DFT results

compound	space group	method	bulk modulus K [GPa]	experimental value
Ti3CdN	Pm-3m	DFT-PBEsol	170	-
In2GaP3	I-4m2, tetragonal	PET-OMAD-S (machine-learned potential)	69	-
Y4BiAs3	Pm-3m, cubic	PET-OMAD-S (machine-learned potential)	74	-
CaMgSi2O6	R-3, rhombohedral	DFT-PBEsol	133	CaMgSi2O6 (monoclinic clinopyroxene, C2/c): bulk modulus = 104.1 GPa (single crystal, 300 K, single-crystal XRD in diamond anvil cell)
Pt2Cu3	P-3m1, trigonal	DFT-PBEsol	169	-
AgCuSn3	P3m1	SevenNet-l3i5 (machine-learned potential)	56	-
MgCdTe2	R3m, rhombohedral	PET-OMAD-S (machine-learned potential)	38	-
rock salt PbTe	-	DFT-PBEsol	45	bulk modulus = 38.9 GPa (6-coordinated)
RbYTe2	R-3m	DFT (LDA)	34	-
Pb2MoWO8	I-4, tetragonal	DFT-PBEsol	75	-
MoAg2	Immm, orthorhombic	DFT-PBEsol	167	-
SrCd2Ge2	I4/mmm	PET-OMAD-S (machine-learned potential)	50	-